{"compound": "Mg8Ag4Cd", "space_group": "I4/mmm, #139", "method": "r²SCAN", "total magnetic moment per atom [μB/atom]": 0.0}
{"compound": "Cu3Au-type ScPt3", "system": "(111)-oriented surface", "method": "RPBE", "ΔE_O (RPBE) [eV]": 0.45, "CO adsorption energy (RPBE) [eV]": -1.55, "difference in adsorption energy (O minus CO) calculated with the RPBE functional [eV]": 2.00}
{"compound": "Y8CrV7O32", "space_group": "I-4", "method": "B3LYP", "remark": "the magnetic order is undecided", "highest magnetic moment on any atom [μB]": 0.78, "μ_0M_s [T]": 0.02}
{"compound": "BaAg2GeS4", "space_group": "I-42m", "method": "HSE06+D3", "calculated Eg^dir [eV]": 2.03}
{"compound": "γ-lead(II) orthovanadate", "method": "DD-RSH-CAM with spin-orbit coupling", "calculated DD-RSH-CAM minimum direct gap minus fundamental gap [eV]": 0.18}
{"compound": "ErMgNi", "space_group": "P-62m, #189", "method": "r²SCAN", "remark": "4f moments left out", "total magnetic moment per atom [μB/atom]": 0.0}
{"compound": "NiZnSb2", "space_group": "P-3m1, #164", "system": "(02-21)-oriented surface, NM calculation", "method": "r²SCAN", "surface energy σ [J/m²]": 0.6}
{"compound": "Ca3Cu12FeSn16O48", "space_group": "Cm", "method": "HSE06", "calculated VBM–CBM gap [eV]": 2.6}
{"compound": "NASICON-type sodium dizirconium tris(phosphate)", "method": "r²SCAN", "volume per atom [Å3/atom]": 14, "observed": "volume 14.15 Å³/atom (diffraction)"}
{"compound": "Sr7W4O19", "space_group": "C2/m, #12", "method": "HSE06", "calculated Eg^dir [eV]": 4.31, "calculated energy gap including spin-orbit interaction [eV]": 4.25, "density [g cm⁻³]": 6.90, "formation energy ΔEcp relative to the most competing phases [meV per atom]": 6}
{"compound": "PmAgSb2", "space_group": "P4/nmm, #129", "system": "(112)-oriented surface", "method": "r²SCAN", "oxygen adsorption energy calculated with the r²SCAN functional [eV]": -0.301, "energy of adsorption of OOH (r²SCAN meta-GGA) [eV]": 2.54, "ΔE(O*) − ΔE(OOH*) computed with r2SCAN [eV]": -2.84}
{"compound": "GeSi7", "space_group": "P-43m, #215", "system": "(100)-oriented surface", "method": "RPBE", "ΔE_H (RPBE) [eV]": -0.88}